Calculated properties

At the GLLB-SC level, CaMg3H8 in Immm shows an average electron effective mass of 0.69 m0.

At the PW91 level, TiN (titanium nitride) (remark: without LO-TO splitting) shows a maximum zone-center phonon frequency (no LO-TO splitting) of 511 cm^-1.

According to WC, SrPbZr2O6 in I-42m has an atomic volume of 13.9 Å3/atom.

According to DFT-PBE, alpha-iron disilicide (uniaxial [100] strain of +0.75%) has a unit-cell parameter c of 5.147 Å, a D_calc of 4.884 g/cm³, a mean distance to the closest neighbouring atom of 2.354 Å, a min. Fe–1NN distance of 2.381 Å, a maximum distance from Fe to its first-shell neighbors of 2.381 Å and an average lateral strain of -0.140 %. In the lab, unstrained FeSi2 (tetragonal, P4/mmm) shows a = 2.684, c = 5.128 Å and a density of 4.74 g/cm³ (298 K).

According to PBE+D3(BJ), Bi2Sb4Se2Te7 in Cm (+1.5% equibiaxial strain in (100)) has a length of lattice vector a of 21.92 Å, a b-axis lattice constant of 4.319 Å, a unit-cell parameter c of 10.35 Å, a D_calc of 6.814 g/cm³, a mean distance to the closest neighbouring atom of 2.973 Å and a min. Sb–1NN distance of 2.790 Å.

At the DFT-PBE level, L12 Pt3Ga (uniaxial [001] strain of +4.5%) shows a D_calc of 17.52 g/cm³, a mean distance to the closest neighbouring atom of 2.746 Å, a min. Ga–1NN distance of 2.746 Å, a maximum distance from Ga to its first-shell neighbors of 2.829 Å and an average lateral strain of -1.420 %.

At the DFT-PBE level, hexagonal cadmium sulphide shows an atomic volume of 26.1 Å3/atom. In the lab, CdS (P63mc) shows a volume of 25.12 Å³/atom (diffraction).

According to DFT (LDA), Y2InGaO6 in P-6m2 has an atomic volume of 12.9 Å3/atom.

According to DFT (r2SCAN), VNbO4 in P2_1/c has a computed band gap Eg of 0.00 eV.

According to DFT-PBE, Mn6IrNiN2 in P4/mmm (at 10 GPa) has an atomic volume of 10.1 Å3/atom.

At the DFT-PBE level, WGeSi in I4mm shows an electronic density of states near the Fermi level (within about 0.2 eV) of 0.177 states/eV per atom, an average vF of 4.725 10⁵ m/s, a modulus of rigidity (Hill average) of 154.9 GPa, a Hill Young's modulus EH of 366.8 GPa, an elastic stiffness c11 of 357.8 GPa and an elastic stiffness c12 of 122.3 GPa.

According to PBE+D3(BJ), TiSnSe4 in P2/m has a lowest zone-center optical phonon frequency (negative if imaginary) of 49.08 cm^-1.

According to PBE+U, rutile titanium dioxide in P4_2/mnm (remark: doubtful: it includes the strain energy of another functional's geometry) has an energy relative to the Pnma phase of -94.86 meV/atom.

According to DFT-PBE, rutile-type CaBr2 in P42/mnm has an average electron effective mass of 0.89 m0.

At the PW91 level, Hf4ZrN5 in R-3m (at 15 GPa) shows an electronic density of states near the Fermi level (within about 0.2 eV) of 0.311 states/eV per atom.

According to DFT-PBEsol, Hf4CN3 in Pm-3m (+1% equibiaxial strain in (001)) has an electronic density of states near the Fermi level (within about 0.2 eV) of 0.273 states/eV per atom, a ΔE vs. the undeformed cell of 4.488 meV/atom and a mean in-plane stress σ∥ (positive = tensile) of 6.388 GPa.